Computed values

Within hybrid DFT (HSE06), BaTiS3 in Pm-3m (remark: doubtful) is found to have a theoretical energy gap of 0.3 eV. Experiment gives BaTiS3 (hexagonal room-temperature phase, P63cm) a band gap of 0.3 eV (300 K, scanning tunnelling spectroscopy).

Within hybrid DFT (HSE06), Hf2SiGeO8 in P2/c (2 + 2 superlattice) is found to have a theoretical energy gap of 6.9 eV.